Within MACE-MPA-0 (machine-learned potential), L12 VRh3 (under uniaxial strain of +0.8% in the [001] direction) is found to have a volume of 14 Å³/atom. Experimentally, unstrained VRh3 (Pm-3m) has a volume of 13.55 Å³/atom (diffraction).
Within DFT (PBEsol), Ag2SiO3 (space group P2_1/m, #11) (constrained to the Ag2CO3 lattice) is found to have a calculated Eg of 0.0 eV.